Hf₆S₁₀TeSe, free-standing 2D crystal, +2% in-plane biaxial strain; hybrid DFT (HSE06); electron affinity: 4.72 eV
AlGa₂InO₆ [#146], -2.25% [11̄00] uniaxial strain, lateral dimensions fixed; PBE+D3(BJ) (remark: doubtful); harmonic mean of the directional hole effective masses: 1.419 m_e
Fe₂SeTe [#129]; PBE+D3(BJ); mean atomic volume: 18.8 Å3/atom
γ-copper(I) bromide; hybrid DFT (HSE06); theoretical E_g: 1.66 eV; vs observed: band gap = 3.07 eV (1.6 K)